{"compound": "orthorhombic Cs₂CuNbSe₄", "space_group": "Fddd, No. 70", "system": "+3% uniaxial strain along [001]", "observed": "Cs2CuNbSe4 (Fddd): a = 5.804, b = 14.486, c = 25.418 Å (293 K, X-ray diffraction, on the paper's own axes)", "method": "PBEsol", "lattice parameter a [Å]": 5.724, "lattice constant b [Å]": 14.30, "unit-cell parameter c [Å]": 25.92, "crystal density [g/cm3]": 4.622, "average distance from each atom to its closest neighbor [Å]": 2.718, "minimum first-shell coordination distance d_min of Se [Å]": 2.410}
{"compound": "hexagonal Fe₃Sn", "space_group": "P6₃/mmc, No. 194", "system": "no spin", "observed": "Fe3Sn (P63/mmc): a = 5.463, c = 4.355 Å (powder X-ray diffraction)", "method": "PBEsol", "remark": "doubtful", "lattice parameter a [Å]": 5.256, "average distance from each atom to its closest neighbor [Å]": 2.486}
{"compound": "monoclinic PtSn₂Nb₂S₁₀", "space_group": "Cm, No. 8", "method": "PBE+D3(BJ)", "lattice parameter a [Å]": 22.25, "lattice constant b [Å]": 3.548, "unit-cell parameter c [Å]": 8.464, "crystal density [g/cm3]": 4.952, "average distance from each atom to its closest neighbor [Å]": 2.427, "conventional-cell β [°]": 109.5}
{"compound": "orthorhombic Cs₂AuAlCl₆", "space_group": "Pmn2₁, No. 31", "system": "at 4 GPa", "method": "PBE", "lattice parameter a [Å]": 3.708, "lattice constant b [Å]": 9.338, "unit-cell parameter c [Å]": 14.87, "crystal density [g/cm3]": 4.532, "average distance from each atom to its closest neighbor [Å]": 2.530, "average of the 6 shortest interatomic distances from the Al site [Å]": 2.374}
{"compound": "rhombohedral Cd₆Zn₂S₃Se₅", "space_group": "R3m, No. 160", "method": "PBEsol", "lattice parameter a [Å]": 3.841, "unit-cell parameter c [Å]": 76.12, "crystal density [g/cm3]": 6.639, "average distance from each atom to its closest neighbor [Å]": 2.701}
{"compound": "orthorhombic GeSiCSn", "space_group": "Pmm2, No. 25", "system": "at 5 GPa", "method": "PBEsol", "lattice parameter a [Å]": 3.100, "lattice constant b [Å]": 4.001, "unit-cell parameter c [Å]": 5.489, "crystal density [g/cm3]": 5.645, "average distance from each atom to its closest neighbor [Å]": 2.076, "minimum first-shell coordination distance d_min of Sn [Å]": 2.219}
{"compound": "monoclinic WMo₂GeSi₅", "space_group": "Cm, No. 8", "method": "r²SCAN", "lattice parameter a [Å]": 12.06, "lattice constant b [Å]": 4.565, "unit-cell parameter c [Å]": 4.550, "crystal density [g/cm3]": 7.946, "average distance from each atom to its closest neighbor [Å]": 2.588, "conventional-cell β [°]": 100.7}
{"compound": "monoclinic Ti₂FeSeS₂", "space_group": "C2, No. 5", "method": "PBEsol", "lattice parameter a [Å]": 7.231, "lattice constant b [Å]": 5.641, "unit-cell parameter c [Å]": 4.540, "crystal density [g/cm3]": 5.515, "average distance from each atom to its closest neighbor [Å]": 2.418, "conventional-cell β [°]": 106.6}
{"compound": "γ-Nb₄N₃", "space_group": "I4/mmm, No. 139", "system": "+2% biaxial strain in the (001) plane", "observed": "unstrained Nb4N3 (tetragonal ordered, I4/mmm): a = 4.382, c = 8.632 Å; unstrained NbN0.75 (alloy, γ, I4/mmm): density 8.32 g/cm³ (pycnometric)", "method": "PBEsol", "lattice parameter a [Å]": 4.439, "unit-cell parameter c [Å]": 8.495, "crystal density [g/cm3]": 8.205, "average distance from each atom to its closest neighbor [Å]": 2.137, "minimum first-shell coordination distance d_min of Nb [Å]": 2.124, "d_max from Nb to its first coordination shell [Å]": 2.220}
{"compound": "α-tungsten trioxide", "space_group": "P4/ncc, No. 130", "observed": "a = 5.288, c = 7.863 Å (diffraction); WO3 (P21/c): density 7.16 g/cm³ (crystalline, approximate)", "method": "PBE", "lattice parameter a [Å]": 5.320, "crystal density [g/cm3]": 6.774, "average distance from each atom to its closest neighbor [Å]": 1.830}
{"compound": "orthorhombic Y₅Co₅Ga", "space_group": "Cmcm, No. 63", "observed": "a = 4.123, b = 10.289, c = 20.539 Å (diffraction, on the paper's own axes)", "method": "PBE", "lattice parameter a [Å]": 4.057, "lattice constant b [Å]": 10.17, "unit-cell parameter c [Å]": 20.50}
{"compound": "monoclinic Al₃PAsSb", "space_group": "Cm, No. 8", "method": "PBEsol", "lattice parameter a [Å]": 13.52, "lattice constant b [Å]": 4.079, "unit-cell parameter c [Å]": 5.760, "crystal density [g/cm3]": 3.566, "average distance from each atom to its closest neighbor [Å]": 2.437, "conventional-cell β [°]": 115.2}